DFT results

| crystal | symmetry | lab value | theory | remark | result |
|---|---|---|---|---|---|
| fcc niobium | - | - | GGA-PBE | doubtful: the cell is unstable against strain in DFT | C11 -21.22 GPa; C12 257.5 GPa; C44 -58.87 GPa |
| indium fluoride | Pm-3m | InF3 (R-3c): volume = 15.19 Å³/atom (diffraction) | GGA-PBEsol | - | atomic volume 18 Å³ per atom |
| HfSi5C6 | P3m1 | - | DFT-LDA | - | electron effective mass m* 0.45 m_e |
| Mg3HgSe2Te2 | Pmmm | - | GGA-PBEsol | - | atomic volume 24 Å³ per atom |